Computed values

crystal; space group; system; method; atomic volume [A^3/atom]; experimental value
Ca5YGe3 (calcium yttrium germanide); Imm2; -; DFT-PBEsol; 29.2; -
ScHf7N10; Pm; -; DFT (r2SCAN); 12.6; -
MgNi7Ge4O16; R-3m; -; hybrid DFT (HSE06); 10.0; -
Ca7SnGe12O32; Cm; -; hybrid DFT (HSE06); 11.8; -
wurtzite GaP; P6_3mc; -; DFT-PBEsol; 20.1; GaP (F-43m): volume 20.24 Å³/atom (diffraction)
Mn2GeSi4O12; C2; -; r²SCAN+U+rVV10; 11.0; -
PbIn2O4 (lead indium oxide); Fd-3m; -; DFT (r2SCAN); 15.2; -
TaV3SiTe4; Ama2; -; DFT-PBEsol; 26.3; -
K3YH6 (potassium yttrium hydride); P2_1/c; -; DFT (r2SCAN); 20.0; -
CuInHfSe3 (copper indium hafnium selenide); Cmcm; -; DFT (r2SCAN); 23.3; -
Y2Ge5 (yttrium germanide); Pmmn; -; DFT (r2SCAN); 21.0; -
RbK2Y3Pt12; P-3m1; -; DFT (r2SCAN); 19.4; -
Ti5Mo2Zn2C6; R3m; -; DFT (r2SCAN); 11.3; -
CuBe2AlO4 (copper beryllium aluminum oxide); P-3m1; -; r²SCAN+U; 8.3; -
Au2SiS3; P-1; -; DFT (r2SCAN); 27.4; -
BaPdBN; P4/nmm; -; DFT (r2SCAN); 16.5; -
intermetallic Cu3Al; I4/mmm; treated as non-magnetic; DFT (r2SCAN); 12.0; -
Fe4CoAs4 (iron cobalt arsenide); Cm; -; DFT (r2SCAN); 14.7; -
CuMn15Se15I; Cm; -; hybrid DFT (HSE06); 26.0; -
AcAsS; C2/m; -; DFT (r2SCAN); 26.7; -
PtHf7V8W4O48; P1; -; DFT (r2SCAN); 17.1; -
Ba35MgO36 (barium magnesium oxide); P3m1; -; r²SCAN0; 20.2; -
Y2AlSi (yttrium aluminum silicide); P2_1/m; -; DFT-PBEsol; 22.8; -
Al24SnGe4TcO48; P2; -; DFT (r2SCAN); 10.1; -
Ba3SrO4 (barium strontium oxide); R-3m; -; DFT (r2SCAN); 20.2; -
BaGaTh6N4 (barium gallium thorium nitride); P4/mmm; -; DFT (r2SCAN); 22.9; -
ZrGeO4; I4_1/amd; -; DFT (r2SCAN); 11.8; ZrGeO4 (I41/a): volume 10.41 Å³/atom (diffraction)
InBN2; I-42d; -; DFT (r2SCAN); 9.6; -
CdP2O6N2H6; P3; -; r²SCAN+D4; 9.5; -
HfTiO4 (hafnium titanium oxide); P-1; -; DFT (r2SCAN); 10.8; -
intermetallic YNi6Pt24Pb; P4/mmm; -; DFT (r2SCAN); 15.1; -
Cd2GeTe4; I-4; -; r²SCAN+rVV10; 32.8; -